First-principles data

| Crystal | Space group | Case | Functional | Remark | Result | observed |
|---|---|---|---|---|---|---|
| CdGaPSe | R3m | - | evGW@r2SCAN | - | calculated band gap Eg 1.80 eV | - |
| Zr2Cu3Ga | Fmmm | on the lattice of Zr2Zn3Ga | DFT-r2SCAN | - | ⟨dNN⟩ 2.617 Å; avg. NN distance at the Cu site (3 neighbors) 2.464 Å | - |
| Pb2RuTaO6 | P4/mmm | at 15 GPa | TM | - | electronic density of states near the Fermi level (within about 0.2 eV) 0.246 states/eV per atom; spin polarisation near the Fermi level -60.23 %; maximum atom-resolved spin moment 0.737 μ_B | - |
| Sr4MgZn3 | No. 139 | - | PET-OMAD-S (machine-learned potential) | - | cell volume per atom 29.5 Å^3/atom | - |
| HfP2O6F2 | No. 164 | - | SevenNet-l3i5+D3(BJ) (machine-learned potential) | without LO-TO splitting | highest optical phonon frequency at Γ 1123 1/cm | - |
| K4CdZnSn2 | No. 12 | - | MACE-MPA-0 (machine-learned potential) | - | enthalpy of formation -0.19 eV atom⁻¹ | - |
| C5N4 | No. 161 | under an applied pressure of 3 GPa | DD-r2SCANH | - | calculated smallest direct gap 8.979 eV | - |
| CsAlSe2O8 | No. 164 | under an applied pressure of 8 GPa | GLLB-SC | - | effective mass of electrons 0.58 m_e | - |
| CdPb2ZnO4 | No. 44 | under an applied pressure of 7.5 GPa | DFT (LDA) | - | effective mass of electrons 0.51 m_e | - |
| Sc4SnTe3 | No. 221 | - | DFT-r2SCAN | - | electronic density of states near the Fermi level (within about 0.2 eV) 0.501 states/eV per atom; G_VRH 38.99 GPa; VRH Young's modulus 98.14 GPa; elastic stiffness coefficient c11 161.4 GPa; elastic stiffness coefficient c12 20.88 GPa; elastic stiffness coefficient c44 25.71 GPa | - |
| UAu2 | No. 63 | - | DFT-PBEsol | - | electronic density of states near the Fermi level (within about 0.2 eV) 2.787 states/eV per atom; spin polarisation near the Fermi level 74.16 %; maximum atom-resolved spin moment 2.148 μ_B | UAu2 (P6/mmm): ordered moment = 1 μB (for U, 2 K, magnetometry and neutron diffraction) |
| Mg4ZrAg5 | P4/mmm | +0.5% biaxial strain in the (110) plane | DFT-r2SCAN | - | strain component in the direction normal to (110) -0.355 % | - |
| SnSiO3 | R3m | - | DFT-PBEsol | doubtful | G_VRH 77.98 GPa; VRH Young's modulus 204.4 GPa; polycrystalline Poisson's ratio ν (Hill average) 0.311; polycrystalline longitudinal sound velocity 6.611 km s⁻¹; shear sound speed (polycrystalline) 3.464 km s⁻¹; ΘD (elastic) 536.2 K | - |
| La3Cu2 | I4/mmm | - | DFT-HSE06 | - | calculated band gap Eg 0.00 eV | - |
| Ir7Pt | No. 42 | - | PET-OMat-S (machine-learned potential) | - | G_VRH 97.95 GPa; VRH Young's modulus 266.7 GPa; polycrystalline Poisson's ratio ν (Hill average) 0.361; polycrystalline longitudinal sound velocity 4.558 km s⁻¹; shear sound speed (polycrystalline) 2.123 km s⁻¹; ΘD (elastic) 290.4 K | - |
| La2AsN | No. 123 | - | r2SCAN+D3(BJ) | - | enthalpy of formation -1.35 eV atom⁻¹ | - |
| CsCdCoH6 | P312 | at 6 GPa | PBEsol+DMFT | - | largest long-lived d-shell local moment in the paramagnetic state 0.032 μ_B; max. instantaneous d moment 1.179 μ_B | - |
| Sr4SeTe3 | No. 65 | uniaxially strained by +1.2% along [100] | DFT-PBEsol | doubtful | effective mass of electrons 0.34 m_e | - |
| Fe2PtNi4 | No. 44 | - | HISS | - | magnetization M 1.42 μB/atom | - |
| In2Ga3N5 | No. 160 | uniaxially strained by +0.5% along [11-20] | PET-MAD-S 1.6 (machine-learned potential) | - | cell volume per atom 13.1 Å^3/atom | - |
| Mn5Fe2Ni3 | No. 123 | - | OFR2 | - | electronic density of states near the Fermi level (within about 0.2 eV) 0.708 states/eV per atom; spin polarisation near the Fermi level 18.86 %; maximum atom-resolved spin moment 3.577 μ_B | - |
| Pt3Ag7 | No. 12 | +1.5% biaxial strain parallel to (001) | DFT-r2SCAN | - | a 14.77 Å; lattice constant b 4.119 Å; lattice parameter c 5.652 Å; crystal density 13.29 g/cm³; ⟨dNN⟩ 2.817 Å; shortest bond length from Pt to its first coordination sphere 2.805 Å | - |
| Au2CuSn4 | No. 12 | +1.5% biaxial strain parallel to (010) | PET-OMat-S (machine-learned potential) | - | strain energy 1.809 meV per atom; direction-averaged in-plane stress σip (positive for tension) 0.771 GPa | - |
| Ca2Pt2GaSn3 | No. 8 | under an applied pressure of 0.5 GPa | DFT-r2SCAN | - | cell volume per atom 21.7 Å^3/atom | - |
| NbAu4 | No. 87 | - | DFT-HSE06 | without LO-TO splitting | highest optical phonon frequency at Γ 164 1/cm | - |
| W2Mn3Au | P63/mmc | - | MACE-MPA-0 (machine-learned potential) | - | lowest optical phonon frequency at Γ (imaginary shown as negative) 42.12 1/cm | - |
| Al2B3P4As | R3m | -3% biaxial strain in the (0001) plane | DFT-PBEsol | - | cell volume per atom 14.6 Å^3/atom | - |
| iron hemiboride (Fe2B) | No. 140 | +1.2% biaxial strain parallel to (001) | r2SCAN+rVV10 | - | magnetization M 1.55 μB/atom | unstrained Fe2B (Al2Cu type, I4/mcm): saturation moment per atom = 1.28 μB (bulk magnetic measurements) |
| Mg2Cd4Se2S3Te | No. 8 | - | evGW@r2SCAN | - | calculated smallest direct gap 2.448 eV | - |
| AlCoSe3 | Cmc21 | - | PET-OMat-S (machine-learned potential) | - | compression modulus 65 GPa | - |
| Y2Si2O7 | P21/m | -1% biaxial strain in the (001) plane | DFT-PBEsol | - | effective mass of electrons 0.47 m_e | - |
| In4P2BiSb | Pmm2 | -1.5% uniaxial strain along [100] | DFT-r2SCAN | - | a 4.358 Å; lattice constant b 8.873 Å; lattice parameter c 6.355 Å; crystal density 5.757 g/cm³; ⟨dNN⟩ 2.662 Å; shortest bond length from Bi to its first coordination sphere 2.850 Å | - |